Simulation summary

Task: estimate the r²SCAN+D4 result for AuBr [P42/ncm].
Answer: E_form -0.13 eV atom⁻¹
Experimentally, it has a formation enthalpy of -14 kJ/mol (powder, 298.15 K, evaluated thermochemical table).

Task: estimate the r²SCAN+U result for monoclinic LiMnPO4 [Cc].
Answer: E_form -2.49 eV atom⁻¹